First-principles data

Stillinger-Weber (force field) run on CdHg₆Te₇ (R3m) finished: shear modulus (VRH average) = 15.14 GPa, aggregate Young's modulus Y (VRH) = 40.59 GPa, stiffness matrix element C11 = 64.56 GPa, stiffness matrix element C12 = 32.38 GPa, stiffness matrix element C13 = 30.11 GPa, stiffness matrix element C33 = 66.73 GPa
PET-OMat-S (machine-learned potential) run on LaLuCo₂Si₂ (Imma) (remark: doubtful: it relaxed to a cell whose proportions differ from the given one's by over 8%) finished: shear modulus (VRH average) = 44.35 GPa, aggregate Young's modulus Y (VRH) = 110.2 GPa, Γ-point frequency of the computational cell's topmost phonon branch = 360.1 cm^-1, ΔE_mix vs. P4/nmm LaCoSi and P4/nmm LuCoSi = 30.63 meV/atom, Poisson's ratio ν_H in the Hill approximation = 0.242, polycrystalline longitudinal elastic wave velocity v_l = 4.187 km s⁻¹
MACE-MPA-0 (machine-learned potential) run on W₂Nb₂CN₃ (Amm2) finished: shear modulus (VRH average) = 109.6 GPa, aggregate Young's modulus Y (VRH) = 292.8 GPa, Poisson's ratio ν_H in the Hill approximation = 0.336, polycrystalline longitudinal elastic wave velocity v_l = 6.076 km s⁻¹, polycrystalline transverse sound velocity = 3.022 km s⁻¹, elastic Debye temperature θ_D = 460.9 K
rigid-ion Morse (force field) run on SrZrSi2O7 (C2) finished: shear modulus (VRH average) = 63.80 GPa, aggregate Young's modulus Y (VRH) = 167.2 GPa, Poisson's ratio ν_H in the Hill approximation = 0.311, polycrystalline longitudinal elastic wave velocity v_l = 7.616 km s⁻¹, polycrystalline transverse sound velocity = 3.991 km s⁻¹, elastic Debye temperature θ_D = 564.1 K
PET-OMat-S (machine-learned potential) run on AlSc3Ru2 (P4/mmm) finished: shear modulus (VRH average) = 49.59 GPa, aggregate Young's modulus Y (VRH) = 129.1 GPa, stiffness matrix element C11 = 183.0 GPa, stiffness matrix element C12 = 71.99 GPa, stiffness matrix element C13 = 80.09 GPa, stiffness matrix element C33 = 148.1 GPa
GFN1-xTB (tight binding) run on Pd₇Pb (I4/mmm) finished: shear modulus (VRH average) = 30.01 GPa, aggregate Young's modulus Y (VRH) = 84.14 GPa, stiffness matrix element C11 = 161.9 GPa, stiffness matrix element C12 = 132.2 GPa, stiffness matrix element C13 = 132.1 GPa, stiffness matrix element C33 = 168.8 GPa
MACE-MPA-0 (machine-learned potential) run on MgLaLuSiO6 (R3) finished: shear modulus (VRH average) = 84.75 GPa, aggregate Young's modulus Y (VRH) = 211.9 GPa, Γ-point frequency of the computational cell's topmost phonon branch = 694.1 cm^-1, ΔE_mix vs. R-3 MgLa₂SiO₆ and R-3 MgLu₂SiO₆ = 21.59 meV/atom, Poisson's ratio ν_H in the Hill approximation = 0.250, polycrystalline longitudinal elastic wave velocity v_l = 6.029 km s⁻¹
PET-MAD-S 1.6 (machine-learned potential) run on NaLiAu₂Pb₂Te₄ (P2) finished: shear modulus (VRH average) = 7.86 GPa, aggregate Young's modulus Y (VRH) = 21.46 GPa, Γ-point frequency of the computational cell's topmost phonon branch = 200.3 cm^-1, Poisson's ratio ν_H in the Hill approximation = 0.365, polycrystalline longitudinal elastic wave velocity v_l = 2.259 km s⁻¹, polycrystalline transverse sound velocity = 1.043 km s⁻¹
PBEsol run on CaSc2O4 (P21/m) finished: shear modulus (VRH average) = 39.91 GPa, aggregate Young's modulus Y (VRH) = 108.2 GPa, Poisson's ratio ν_H in the Hill approximation = 0.356, polycrystalline longitudinal elastic wave velocity v_l = 7.055 km s⁻¹, polycrystalline transverse sound velocity = 3.338 km s⁻¹
rVV10 run on SbOCl2Br (C2/m) finished: shear modulus (VRH average) = 12.70 GPa, aggregate Young's modulus Y (VRH) = 32.28 GPa, Poisson's ratio ν_H in the Hill approximation = 0.271
PET-OMat-S (machine-learned potential) run on Pb2CdSn2S5 (R-3m) finished: shear modulus (VRH average) = 8.88 GPa, aggregate Young's modulus Y (VRH) = 25.29 GPa, stiffness matrix element C11 = 68.22 GPa, stiffness matrix element C12 = 52.60 GPa, stiffness matrix element C13 = 44.01 GPa, stiffness matrix element C33 = 80.01 GPa
PBEsol run on CuSi2P3 (Imm2) finished: shear modulus (VRH average) = 56.07 GPa, aggregate Young's modulus Y (VRH) = 142.8 GPa, Poisson's ratio ν_H in the Hill approximation = 0.273, polycrystalline longitudinal elastic wave velocity v_l = 7.348 km s⁻¹, polycrystalline transverse sound velocity = 4.107 km s⁻¹, elastic Debye temperature θ_D = 522.3 K
PET-MAD-S 1.6 (machine-learned potential) run on Be₃Cd₃Se₂Te₄ (P3m1) finished: shear modulus (VRH average) = 17.31 GPa, aggregate Young's modulus Y (VRH) = 46.18 GPa, stiffness matrix element C11 = 62.40 GPa, stiffness matrix element C12 = 34.22 GPa, stiffness matrix element C13 = 30.42 GPa, stiffness matrix element C33 = 114.1 GPa
PBEsol run on BaNb₂O₆ (Pbam) finished: shear modulus (VRH average) = 59.69 GPa, aggregate Young's modulus Y (VRH) = 154.7 GPa, Poisson's ratio ν_H in the Hill approximation = 0.296, polycrystalline longitudinal elastic wave velocity v_l = 6.034 km s⁻¹, polycrystalline transverse sound velocity = 3.248 km s⁻¹, elastic Debye temperature θ_D = 451.5 K
PET-OMat-S (machine-learned potential) run on Ir₂CuZn (C2/m) finished: shear modulus (VRH average) = 70.80 GPa, aggregate Young's modulus Y (VRH) = 190.7 GPa, Poisson's ratio ν_H in the Hill approximation = 0.347, polycrystalline longitudinal elastic wave velocity v_l = 4.434 km s⁻¹, polycrystalline transverse sound velocity = 2.147 km s⁻¹, elastic Debye temperature θ_D = 298.9 K
PET-OMAD-S (machine-learned potential) run on TiRuIrSn (I-4m2) finished: shear modulus (VRH average) = 103.3 GPa, aggregate Young's modulus Y (VRH) = 267.4 GPa, stiffness matrix element C11 = 327.4 GPa, stiffness matrix element C12 = 159.1 GPa, stiffness matrix element C13 = 163.3 GPa, stiffness matrix element C33 = 322.7 GPa
HSE06 run on Ag₂MnZrSe₄ (Fmm2) finished: shear modulus (VRH average) = 9.95 GPa, aggregate Young's modulus Y (VRH) = 27.90 GPa, Γ-point frequency of the computational cell's topmost phonon branch = 265.1 cm^-1, largest on-site spin moment = 4.555 μ_B, Poisson's ratio ν_H in the Hill approximation = 0.401, polycrystalline longitudinal elastic wave velocity v_l = 3.438 km s⁻¹
MACE-MPA-0 (machine-learned potential) run on Pd₂Si (R-3m) finished: shear modulus (VRH average) = 49.10 GPa, aggregate Young's modulus Y (VRH) = 132.9 GPa, total energy with respect to the P-62m structure = 84.42 meV/atom, Poisson's ratio ν_H in the Hill approximation = 0.353, polycrystalline longitudinal elastic wave velocity v_l = 4.951 km s⁻¹, polycrystalline transverse sound velocity = 2.360 km s⁻¹
PET-OMAD-S (machine-learned potential) run on Mg₄SnS₃Se₂ (Imm2) finished: shear modulus (VRH average) = 39.71 GPa, aggregate Young's modulus Y (VRH) = 98.96 GPa, Poisson's ratio ν_H in the Hill approximation = 0.246, polycrystalline longitudinal elastic wave velocity v_l = 5.475 km s⁻¹, polycrystalline transverse sound velocity = 3.178 km s⁻¹, elastic Debye temperature θ_D = 387.8 K
PET-OMAD-S (machine-learned potential) run on SrAl2S4 (I422) finished: shear modulus (VRH average) = 23.27 GPa, aggregate Young's modulus Y (VRH) = 58.29 GPa, stiffness matrix element C11 = 60.38 GPa, stiffness matrix element C12 = 22.26 GPa, stiffness matrix element C13 = 20.59 GPa, stiffness matrix element C33 = 119.4 GPa
SevenNet-l3i5+D3(BJ) (machine-learned potential) run on Be₄SO₃ (P-43m) finished: shear modulus (VRH average) = 108.7 GPa, aggregate Young's modulus Y (VRH) = 263.4 GPa, Γ-point frequency of the computational cell's topmost phonon branch = 980.0 cm^-1, ΔE_mix vs. F-43m BeS and F-43m BeO = 238.6 meV/atom, Poisson's ratio ν_H in the Hill approximation = 0.212, polycrystalline longitudinal elastic wave velocity v_l = 9.932 km s⁻¹
SevenNet-0+D3(BJ) (machine-learned potential) run on KAl₂F₇ (Cmmm) (remark: doubtful: the cell is unstable against strain in DFT) finished: shear modulus (VRH average) = 38.10 GPa, aggregate Young's modulus Y (VRH) = 101.8 GPa, Poisson's ratio ν_H in the Hill approximation = 0.336, polycrystalline longitudinal elastic wave velocity v_l = 6.778 km s⁻¹, polycrystalline transverse sound velocity = 3.368 km s⁻¹, elastic Debye temperature θ_D = 503.3 K
MACE-MPA-0 (machine-learned potential) run on La₆N₄SO (C2/m) finished: shear modulus (VRH average) = 49.15 GPa, aggregate Young's modulus Y (VRH) = 127.3 GPa, Poisson's ratio ν_H in the Hill approximation = 0.295, polycrystalline longitudinal elastic wave velocity v_l = 5.029 km s⁻¹, polycrystalline transverse sound velocity = 2.713 km s⁻¹, elastic Debye temperature θ_D = 335.4 K
PET-OMAD-S (machine-learned potential) run on antifluorite Mg₂Ge (Fm-3m) finished: shear modulus (VRH average) = 35.30 GPa, aggregate Young's modulus Y (VRH) = 85.25 GPa, stiffness matrix element C11 = 95.55 GPa, stiffness matrix element C12 = 25.04 GPa, stiffness matrix element C44 = 35.34 GPa, Poisson's ratio ν_H in the Hill approximation = 0.207 [lab value: shear modulus = 46.9 GPa (single crystal, isotropic average of measured single-crystal elastic constants), C11 = 118 GPa (single crystal, 298 K, adiabatic), C12 = 23 GPa (single crystal, 298 K, adiabatic), C44 = 47 GPa (single crystal, 298 K, adiabatic)]
MACE-MPA-0 (machine-learned potential) run on TaNb₅AsBi₅ (Imm2) finished: shear modulus (VRH average) = 33.48 GPa, aggregate Young's modulus Y (VRH) = 92.06 GPa, Poisson's ratio ν_H in the Hill approximation = 0.375, polycrystalline longitudinal elastic wave velocity v_l = 3.886 km s⁻¹, polycrystalline transverse sound velocity = 1.740 km s⁻¹, elastic Debye temperature θ_D = 208.3 K
PET-OMAD-S (machine-learned potential) run on Sc₂CuRu (P4/mmm) finished: shear modulus (VRH average) = 51.15 GPa, aggregate Young's modulus Y (VRH) = 134.0 GPa, Γ-point frequency of the computational cell's topmost phonon branch = 269.0 cm^-1, ΔE_mix vs. Pm-3m ScRu and Pm-3m ScCu = -56.66 meV/atom, Poisson's ratio ν_H in the Hill approximation = 0.310, polycrystalline longitudinal elastic wave velocity v_l = 5.326 km s⁻¹
MACE-MPA-0 (machine-learned potential) run on Ba₃SiSeS₃O (R3m) finished: shear modulus (VRH average) = 17.12 GPa, aggregate Young's modulus Y (VRH) = 44.90 GPa, stiffness matrix element C11 = 74.31 GPa, stiffness matrix element C12 = 35.28 GPa, stiffness matrix element C13 = 25.10 GPa, stiffness matrix element C33 = 49.04 GPa
PET-OMat-S (machine-learned potential) run on In₂AuAlSb₂P₂ (P1) finished: shear modulus (VRH average) = 20.67 GPa, aggregate Young's modulus Y (VRH) = 54.53 GPa, Poisson's ratio ν_H in the Hill approximation = 0.319, polycrystalline longitudinal elastic wave velocity v_l = 3.652 km s⁻¹, polycrystalline transverse sound velocity = 1.882 km s⁻¹, elastic Debye temperature θ_D = 209.1 K
PET-OMAD-S (machine-learned potential) run on CdInPS (R3m) finished: shear modulus (VRH average) = 24.74 GPa, aggregate Young's modulus Y (VRH) = 65.32 GPa, stiffness matrix element C11 = 100.2 GPa, stiffness matrix element C12 = 42.35 GPa, stiffness matrix element C13 = 37.77 GPa, stiffness matrix element C33 = 107.9 GPa
rVV10 run on Cd2MnICl5 (Cm) finished: shear modulus (VRH average) = 9.53 GPa, aggregate Young's modulus Y (VRH) = 24.88 GPa, Γ-point frequency of the computational cell's topmost phonon branch = 216.6 cm^-1, largest on-site spin moment = 4.458 μ_B, ΔE_mix vs. P-31m Cd₂MnI₆ and P-31m Cd₂MnCl₆ = 9.421 meV/atom, Poisson's ratio ν_H in the Hill approximation = 0.305
PET-MAD-S 1.6 (machine-learned potential) run on BaCa₃Se₄ (P4/mmm) finished: shear modulus (VRH average) = 30.80 GPa, aggregate Young's modulus Y (VRH) = 75.94 GPa, stiffness matrix element C11 = 84.63 GPa, stiffness matrix element C12 = 37.39 GPa, stiffness matrix element C13 = 18.61 GPa, stiffness matrix element C33 = 107.9 GPa
SevenNet-0 (machine-learned potential) run on Ca₂BiSbO₆ (R3) finished: shear modulus (VRH average) = 46.68 GPa, aggregate Young's modulus Y (VRH) = 122.7 GPa, stiffness matrix element C11 = 195.8 GPa, stiffness matrix element C12 = 98.48 GPa, stiffness matrix element C13 = 77.34 GPa, stiffness matrix element C33 = 127.3 GPa